Calculated properties

* Hf4ZrS10 (C2/m), sheet, 2 layers: PBE+D3(BJ) theoretical VBM–CBM gap 1.1 eV
* ordered GeS0.5Te0.5 (Cm, No. 8): TPSS theoretical VBM–CBM gap 0.5 eV
* CaCl2, (001) film, about 10 Å thick: LDA theoretical VBM–CBM gap 4.9 eV
* CuCo2 (P2/m, No. 10): PBEsol theoretical VBM–CBM gap 0.0 eV
* HfGe2Si3N8 (Cm, No. 8): LDA theoretical VBM–CBM gap 1.4 eV
* Pb3Se2Te (P21/m, No. 11), (010)-oriented surface, thickness t = 4.4 Å: HSE06 theoretical VBM–CBM gap 1.9 eV
* PdPtTe4 (P21/c, No. 14), (001)-oriented surface, thickness t = 9.8 Å: LAK theoretical VBM–CBM gap 0.0 eV
* Li2TaNbO6 (R3): PBE theoretical VBM–CBM gap 4.1 eV
* ordered Sn0.5Ge0.25Si0.25 (R3m, No. 160), (11-20)-oriented surface, H-passivated thin film, t = 4.3 Å: HSE06 theoretical VBM–CBM gap 2.5 eV
* SnBa2 (Pnma, No. 62), (010)-oriented surface, thickness t = 11.4 Å: LDA theoretical VBM–CBM gap 0.4 eV
* In3N2As (Imm2), (100) surface, 5.6 Å film: LDA theoretical VBM–CBM gap 0.6 eV
* α-GaF3: LDA theoretical VBM–CBM gap 5.0 eV; vs measured: band gap 9.6 eV (rhombohedral)
* GaP, (110)-oriented surface, thickness t = 11.7 Å: HSE06@PBE theoretical VBM–CBM gap 1.8 eV; vs measured: GaP (F-43m): band gap 2.24 eV (p-type)
* LaH2F (P6/mmm, No. 191): PBE+D3(BJ) theoretical VBM–CBM gap 2.5 eV
* Ni3Pb2S2 (R-3m): PW91 theoretical VBM–CBM gap 0.0 eV
* InGa3As2Sb2 (P3m1): r2SCAN theoretical VBM–CBM gap 0.0 eV
* Rb4B4Se5S7 (P1, No. 1): MS2 theoretical VBM–CBM gap 2.5 eV
* Zr3Sc4O12 (R-3, No. 148): PBE theoretical VBM–CBM gap 3.9 eV
* rock-salt LiBr (Fm-3m, No. 225), (001)-oriented surface, thickness t = 13.8 Å: WC theoretical VBM–CBM gap 4.8 eV; vs measured: bulk LiBr (NaCl structure, Fm-3m): band gap 7.6 eV
* α-quartz SiO2, (10-10)-oriented surface, thickness t = 7.1 Å: HSE06 (remark: doubtful: the cell's symmetry or starting geometry may have kept it from a lower structure) theoretical VBM–CBM gap 3.8 eV; vs measured: bulk SiO2 (quartz, P3121): band gap 9.0 eV (approximate)
* LiCl (I4/mmm, No. 139): GW (G0W0 from PBEsol) theoretical VBM–CBM gap 8.5 eV; vs measured: LiCl (Fm-3m): optical gap 8.6 eV (lowest absorption peak)
* Sn8AuPt, (010) surface slab, ca. 12 Å thick, in the ordered crystal's own setting, outermost Sn sites occupied by Ga: HSE06 theoretical VBM–CBM gap 0.0 eV
* NaLiH8N6C6O8 (P1): HSE06 theoretical VBM–CBM gap 6.0 eV
* ZrCl4 (P2/c, No. 13): PBE+D3(BJ) theoretical VBM–CBM gap 3.6 eV
* AlRu, (110) surface slab, thickness ≈ 11 Å, Ge substituted for the outermost Al: PBE theoretical VBM–CBM gap 0.0 eV
* tetragonal Pt2Si, (100)-oriented surface, thickness t = 4.0 Å: WC theoretical VBM–CBM gap 0.0 eV
* N-phase NbNaO3, (11-20)-oriented surface, thickness t = 8.1 Å: PBE0@PBE theoretical VBM–CBM gap 5.5 eV; vs measured: bulk NbNaO3 (Pbcm): band gap 3.4 eV (photoconductivity)
* zinc-blende NbN (F-43m): PBE theoretical VBM–CBM gap 0.0 eV; vs measured: NbN (Fm-3m): band gap 0 eV (a metal, no gap)
* ZrHfS2Te2 (Pm, No. 6), 2D slab, 1 layer thick: LDA theoretical VBM–CBM gap 0.0 eV
* VS2 (P-3m1, No. 164), 2D slab, 3 layers thick: PBE+D3(BJ) theoretical VBM–CBM gap 0.0 eV
* Zn3SSeTe (P3m1, No. 156), (11-20)-oriented surface, thickness t = 8.1 Å: PBE0@PBE theoretical VBM–CBM gap 3.5 eV
* PbCaTe2 (R-3m, No. 166): PBE0@PBE theoretical VBM–CBM gap 2.6 eV